Formula, Symmetry, System, Theory, Remark, Compression modulus [GPa], measured
Zn2SeO, "P3m1, No. 156", -, MACE-MPA-0 (machine-learned potential), -, 71, -
PbCo3N, "Pm-3m, No. 221", -, PET-OMat-S (machine-learned potential), -, 145, -
MoTi2N3, "P-3m1, No. 164", -, MACE-MPA-0 (machine-learned potential), -, 254, -
Bi2InGaO6, P-6m2, -, DFT (PBEsol), -, 148, -
Zn4S3Te, "P3m1, No. 156", -, Stillinger-Weber (force field), -, 107, -
osmium diselenide (OsSe2), "Pnnm, No. 58", -, DFT-LDA, -, 171, -
MoSc3N, "Pm-3m, No. 221", -, PET-OMat-S (machine-learned potential), -, 113, -
Ga6CrLaLu, "F-43m, No. 216", -, PET-OMat-S (machine-learned potential), -, 78, -
GaTaB4, "Pmmm, No. 47", -, DFT (PBE), -, 218, -
rock-salt vanadium(III) nitride, -, -, DFT-LDA, -, 364, "VN (Fm-3m): bulk modulus = 268 GPa (single crystal, film, Voigt-Reuss-Hill average of measured single-crystal elastic constants)"
YIn2GaN4, Cm, -, DFT (PBE), -, 122, -
AlScBi2O6, "C2/m, No. 12", -, MACE-MPA-0 (machine-learned potential), -, 111, -
ZnCdGeO4, "Pmma, No. 51", -, MACE-MPA-0+D3(BJ) (machine-learned potential), -, 148, -
WSnK2O6, "P4/mmm, No. 123", -, PET-OMat-S (machine-learned potential), -, 136, -
RuCoNi, I4mm, -, SevenNet-l3i5 (machine-learned potential), -, 241, -
ZnHg5S5Se, "P2, No. 3", -, Stillinger-Weber (force field), -, 66, -
Sc2SeTe2, "R3m, No. 160", -, MACE-MPA-0+D3(BJ) (machine-learned potential), -, 27, -
Al4SbP3, "P-43m, No. 215", lattice fixed to that of Al4AsP3, PET-MAD-S 1.6 (machine-learned potential), -, 92, -
CeCuGeH, P-3m1, -, DFT (PBE), -, 89, -
Nb3TaN4, "P-6m2, No. 187", -, PET-OMAD-S (machine-learned potential), -, 301, -
Be5Pt, F-43m, -, DFT (PBE), -, 169, -
MnFeCo, P3m1, -, MEAM (force field), -, 175, -
Zn2LaBaGe2, "P-6m2, No. 187", -, MACE-MPA-0 (machine-learned potential), -, 48, -
In3GaNAs3, Pm, -, PET-OMAD-S (machine-learned potential), -, 67, -
β-nickel monoaluminide, -, -, LAK, -, 179, bulk modulus = 166 GPa
NiPtFe2, "I4/mmm, No. 139", -, MACE-MPA-0 (machine-learned potential), -, 186, -
NiAu2Fe, "P4/mmm, No. 123", -, PET-OMat-S (machine-learned potential), not the ground state, 148, -
TiAl2BaO6, "P4/mmm, No. 123", -, MACE-MPA-0 (machine-learned potential), -, 171, -
MoZrN2, "R-3m, No. 166", -, DFT (PBE), -, 282, -
Zr2MgO5, "Cmcm, No. 63", -, SevenNet-l3i5 (machine-learned potential), -, 140, -
TiCuTlN2, "P-4m2, No. 115", -, PET-MAD-S 1.6 (machine-learned potential), -, 76, -
Cu3PTe4, "I-42m, No. 121", -, MACE-MPA-0 (machine-learned potential), -, 48, -